According to MACE-MPA-0 (machine-learned potential), Ba2PdAuP2 (space group No. 187) (at 4 GPa) (remark: without LO-TO splitting) has a maximum zone-center phonon frequency (no LO-TO splitting) of 253 1/cm. According to HSE06+D3(BJ), Tl4O4ClFI2 (space group No. 42) has an E_form of -0.8 eV per atom. According to DFT-LDA, Na2YSbSe4 (space group No. 10) has a volume of 24 Å³/atom. According to DSH, NaZnSeH (space group R-3m) has a theoretical energy gap of 4.3 eV. According to HSE06 hybrid DFT, Ge2SiC (space group No. 25) (+1.5% biaxial strain in the (001) plane) has a theoretical energy gap of 0.0 eV. At the DFT (PBEsol) level, Ca2Zn2SiGe (space group No. 187) (remark: doubtful) shows a phonon-induced electrical resistivity parallel to the basal plane at room temperature of 59.55 μΩ·cm, a phonon-limited resistivity along the c axis at room temperature of 171.5 μΩ·cm, an e-ph coupling constant of 0.222 and a 300 K electron mean free path of 16.90 nm. At the SCAN level, Ta3In (space group P4/mmm) (+0.8% uniaxial strain along [001]) shows a mean density of states in a window of roughly ±0.2 eV centred on EF of 0.538 states/eV per atom and an average electron speed at the Fermi level of 3.841 10⁵ m/s. At the SOGGA11 level, V5Cu (space group Cmmm) shows a mean density of states in a window of roughly ±0.2 eV centred on EF of 1.401 states/eV per atom. According to r2SCAN meta-GGA, famatinite-type Cu3AsSe4 (+1.6% uniaxial strain along [001], other dimensions held) (remark: without LO-TO splitting) has a maximum zone-center phonon frequency (no LO-TO splitting) of 221 1/cm. According to DFT (PBEsol), rock-salt AgCl (space group No. 225) (+1.6% uniaxial strain along [111]) has a volume of 20 Å³/atom. In experiments on unstrained AgCl (Fm-3m), the volume is 21.33 Å³/atom (diffraction). At the r2SCAN+SOC level, VWSi2C4 (space group No. 156) shows a volume of 11 Å³/atom. At the MS-B86bl level, Y3PtAl3Sn2 (space group No. 189) shows a mean density of states in a window of roughly ±0.2 eV centred on EF of 0.494 states/eV per atom. According to DFT (PBEsol), TaPd6Al (space group P4/mmm) has a mean density of states in a window of roughly ±0.2 eV centred on EF of 0.127 states/eV per atom, a VRH shear modulus G of 100.1 GPa, a VRH-averaged elastic modulus E of 259.5 GPa, a c11 of 314.5 GPa, a c12 of 163.1 GPa and a c13 of 161.7 GPa. According to HSE12, Fe2Co (space group No. 164) (remark: without LO-TO splitting) has a maximum zone-center phonon frequency (no LO-TO splitting) of 303 1/cm. According to HSE06 hybrid DFT, gamma-FeSi2 has a lowest zone-centre optic mode frequency (negative when imaginary) of 275.7 1/cm. At the PET-OMat-S (machine-learned potential) level, In2Al2NSb3 (space group No. 25) shows a VRH shear modulus G of 17.54 GPa, a VRH-averaged elastic modulus E of 47.47 GPa, a Voigt-Reuss-Hill Poisson ratio ν_VRH of 0.353, an empirically estimated Vickers hardness of 2.649 GPa, a polycrystalline P-wave velocity of 3.866 km s⁻¹ and a polycrystalline transverse sound velocity of 1.842 km s⁻¹. At the MS-B86bl level, MgCdHg2Se4 (space group No. 121) (-0.8% uniaxial strain along [100]) shows a theoretical energy gap of 0.5 eV. At the r2SCAN+SOC level, TaMo5 (space group No. 65) shows a mean density of states in a window of roughly ±0.2 eV centred on EF of 0.469 states/eV per atom. At the r2SCAN meta-GGA level, Ga3Al2P2Sb3 (space group R3m) shows a conduction-band effective mass of 0.19 m₀. According to DFT (PBEsol), RhNiP (space group No. 216) has a bulk modulus B0 of 230 GPa. According to DFT (PBEsol), LaAs2O4I (space group No. 123) has a volume of 16 Å³/atom. At the HISS+SOC level, Ag2Au3Zn (space group No. 123) (on the lattice of Ag2Pd3Zn) shows a theoretical energy gap of 0.0 eV. At the DFT (PBEsol) level, Sc3Se2SF3 (space group No. 155) shows a conduction-band effective mass of 0.28 m₀. At the HSE06 hybrid DFT level, ZnMoO4 (space group No. 15) shows an average of the 2 shortest interatomic distances from the Zn site of 1.911 angstrom.